Computed values

Cd2Zn2SnGeO8 (space group Pmm2) by DFT (PBE) (remark: doubtful) → hole effective mass mh* harmonically averaged over directions 3.595 m_0
indium(II) sulfide (space group P63/mmc), ultrathin sheet, 1-layer by revPBE+D3(BJ) → computed direct gap Eg,dir 2.004 eV; vs experiment: bulk InS (Pnnm): smallest direct gap 2.45 eV (single crystal, 290 K, electroreflectance)